Computed values

| Compound | Space group | System | Functional | Remark | Result | experiment |
|---|---|---|---|---|---|---|
| Al1 Ga1 In2 O6 | P-6m2, No. 187 | ε_biax = +3% in the (11-20) plane, all other strains zero | GGA-PBE | doubtful | hole effective mass m_h* harmonically averaged over directions 2.034 m_0; elastic strain energy 23.00 meV/atom | - |
| anatase HfO2 | I4_1/amd, No. 141 | - | GGA-PBEsol | - | lowest zone-center optical phonon frequency (negative if imaginary) 116.4 cm^-1 | - |
| C2 Ge1 Si2 | R3m, No. 160 | - | MS2 | doubtful: it includes the strain energy of another functional's geometry | formation energy per atom 0.24 eV atom⁻¹ | - |
| Ba1 O6 Sr1 Ti2 | Pm, No. 6 | (100) plane strained biaxially by +2.4% | GGA-PBEsol | - | m_e* 0.61 m_0 | - |
| Ag1 Cu1 Pt1 Sn1 | F-43m, No. 216 | - | MACE-MPA-0 (machine-learned potential) | without LO-TO splitting | highest phonon wavenumber at q = 0 (without LO–TO splitting) 150 cm^-1 | - |
| L12 Pt3Mn | Pm-3m, No. 221 | - | MS2 | - | electronic DOS in a window of about ±0.2 eV centered on the Fermi energy 0.720 states/eV per atom; spin polarisation of the electronic states near the Fermi level 21.12 %; max. atomic spin moment m_s 3.811 μ_B | ordered moment 3.64 μB (Cu3Au type, for Mn) |
| Sr2HfZrO6 | P4/mcc | -0.75% biaxial strain in the (001) plane | GGA-PBE | - | strain component in the direction normal to (001) 0.394 % | - |
| Mg2ScGa3O8 | Cm | +1.5% biaxial strain in the (001) plane | GGA-PBE | - | elastic strain energy 3.044 meV/atom; average in-plane stress (tensile positive) 2.934 GPa | - |
| Cd1 O6 Sr2 W1 | Imm2, No. 44 | - | r²SCAN | - | cell volume per atom 13.9 Å³ per atom | - |
| zincite (ZnO) | - | - | BLYP+D3(BJ) | - | cell volume per atom 12.1 Å³ per atom | volume 11.90 Å³/atom (298 K, diffraction) |
| ordered CoGe0.25Si0.75 | Pmc2_1, No. 26 | - | SevenNet-0 (machine-learned potential) | - | formation energy per atom -0.48 eV atom⁻¹ | - |
| Al2 In1 N3 | Cc, No. 9 | (010) plane strained biaxially by +0.75% | PBE0@PBE | - | calculated band-gap energy 3.83 eV | - |
| Ni3Si | Pm-3m | - | PW91 | doubtful | electronic DOS in a window of about ±0.2 eV centered on the Fermi energy 0.476 states/eV per atom | - |
| Li4 Mg2 Pb1 Sn1 | R-3m, No. 166 | ε_[0001] = -3%, uniaxial | GGA-PBE | - | electronic DOS in a window of about ±0.2 eV centered on the Fermi energy 0.223 states/eV per atom; elastic strain energy 5.782 meV/atom; σ (uniaxial, tension positive) -3.133 GPa | - |
| Co1 Mn2 Ni1 | P2/m, No. 10 | - | GGA-PBEsol | - | volumetric mass density 9.288 g/cm3; average nearest-neighbor distance 2.419 Å; cell length a 4.188 Å; cell length b 2.421 Å; cell parameter along the c axis 4.249 Å; β angle of the conventional unit cell 109.3 degrees | - |
| HfMoWTiO8 | Pmmm | - | LAK | - | spin polarisation of the electronic states near the Fermi level 88.93 %; max. atomic spin moment m_s 1.889 μ_B | - |